DFT results

Crystal & Space group & System & Theory & Remark & Result & observed \\
\hline
Cu2SSe3SiSr & #1 & - & TM & - & calculated VBM–CBM gap 1.2 eV & - \\
CrB-type NbB & Cmcm & - & DFT (r2SCAN) & - & V/N 11 Å3/atom & volume 11.39 Å³/atom (diffraction) \\
indium oxyfluoride (InOF) & #14 & using the ScOF cell parameters & DD-RSH-CAM+SOC & - & calculated VBM–CBM gap 4.7 eV & - \\
Cu2InPt2Sn & #107 & - & DFT (PBEsol) & - & density of electronic states g(E) within roughly 0.2 eV on either side of the Fermi level 0.348 states/eV per atom; G_Hill 45.02 GPa; Hill Young's modulus E_H 122.8 GPa; C11 185.4 GPa; C12 131.1 GPa; C13 135.2 GPa & - \\
divanadium nitride (V2N) & #58 & - & HSEsol & - & V/N 10 Å3/atom & - \\
AlBi3Ga2 & #25 & using the Ga2AlSb3 cell parameters & r²SCAN+rVV10 & - & calculated VBM–CBM gap 0.0 eV & - \\
Ta2W4Ti & R-3m & - & PET-OMat-S (machine-learned potential) & - & frequency of the lowest Γ-point optical mode (negative values denote imaginary frequencies) 113.3 cm⁻¹ & - \\
Al4As4CdS & #160 & +1.5% biaxial strain parallel to (0001) & PET-MAD-S 1.6 (machine-learned potential) & - & κ_l,avg (300 K) 19.25 W/(m K); κ_lat ⊥ c at room temperature 25.15 W/(m K); direction-averaged lattice contribution to the thermal conductivity at room temperature with every element isotopically pure 19.51 W/(m K) & - \\
AuTi2V & #123 & - & DFT (r2SCAN) & doubtful: the average over energy may be far from the value at the Fermi level itself, and can even change the other way & density of electronic states g(E) within roughly 0.2 eV on either side of the Fermi level 1.016 states/eV per atom & - \\
Al3Hf2Ir & #166 & - & MACE-MPA-0 (machine-learned potential) & - & frequency of the lowest Γ-point optical mode (negative values denote imaginary frequencies) 57.03 cm⁻¹ & - \\
TiIrRhAl & I-4m2 & - & hybrid DFT (HSE06) & without LO-TO splitting & maximum zone-center phonon frequency (no LO-TO splitting) 342 cm⁻¹ & - \\
Ti2Ag & I4/mmm & -1.5% uniaxial strain along [001], other dimensions held & LAK & - & density of electronic states g(E) within roughly 0.2 eV on either side of the Fermi level 0.544 states/eV per atom; average band velocity magnitude at E_F 3.929 10⁵ m/s & - \\
Cd4MgS2Se3 & #160 & using the MgZn4S2Se3 cell parameters & DFT (PBEsol) & without LO-TO splitting & maximum zone-center phonon frequency (no LO-TO splitting) 440 cm⁻¹ & - \\
NaCl-type tin selenide & - & - & PET-OMAD-S (machine-learned potential) & - & polycrystalline longitudinal sound velocity 3.720 km/s; transverse acoustic velocity v_T in polycrystalline form 1.895 km/s; elastic-constant Debye temperature T_D 212.6 K & SnSe (Pnma): transverse speed of sound 1250 m/s (ultrasonic pulse echo), Debye temperature 189 K (polycrystal, calorimetric, T^3 term of the low-temperature heat capacity); SnSe (α, Pnma): longitudinal speed of sound 2717 m/s \\
GaO4Rb2Sc & #10 & - & DFT (r2SCAN) & - & V/N 14 Å3/atom & - \\
Ag2Mo3O16Se3 & #5 & - & DD-RSH-CAM+SOC & - & calculated minimum vertical band gap 5.019 eV & - \\
C3N3NbTi5 & #156 & - & DFT (r2SCAN) & - & lattice parameter a 3.043 Å; c-axis lattice parameter 14.98 Å; theoretical density 5.671 g/cc; average nearest-neighbour interatomic distance 2.144 Å & - \\
CdPd & #221 & - & hybrid DFT (HSE06) & - & density of electronic states g(E) within roughly 0.2 eV on either side of the Fermi level 0.347 states/eV per atom & - \\
NaCl-type barium oxide & - & [001]–[110] shear strain: +4.5% & DFT (PBEsol) & - & calculated minimum vertical band gap 1.833 eV & unstrained BaO (NaCl type, Fm-3m): smallest direct gap 3.98 eV (single crystal, 2 K, direct gap at X point) \\
Al3CoNiRu & #99 & -2% biaxial strain parallel to (110) & HSE03 & - & density of electronic states g(E) within roughly 0.2 eV on either side of the Fermi level 0.212 states/eV per atom; E(ε) − E(0) 13.63 meV per atom; average in-plane stress (σ_xx + σ_yy)/2 (tensile > 0) -9.458 GPa & - \\
ordered Ga0.75Al0.25N & #156 & +1.2% biaxial strain parallel to (0001) & hybrid DFT (HSE06) & - & calculated minimum vertical band gap 3.556 eV & Ga0.75Al0.25N (alloy, P63mc): band gap 3.95 eV (film, 106 nm, 300 K, spectroscopic ellipsometry) \\
Mg2PbSnSe4 & P2/m & - & PET-MAD-S 1.6 (machine-learned potential) & without LO-TO splitting & maximum zone-center phonon frequency (no LO-TO splitting) 231 cm⁻¹ & - \\
AlNi2 & #227 & using the Ni2In cell parameters & DFT (r2SCAN) & - & density of electronic states g(E) within roughly 0.2 eV on either side of the Fermi level 1.158 states/eV per atom; spin polarization P close to the Fermi level -45.68 %; max. atomic spin moment m_s 0.284 μ_B & - \\
AgCuRuTa & #47 & - & AM05 & - & density of electronic states g(E) within roughly 0.2 eV on either side of the Fermi level 0.728 states/eV per atom; average band velocity magnitude at E_F 3.358 10⁵ m/s & - \\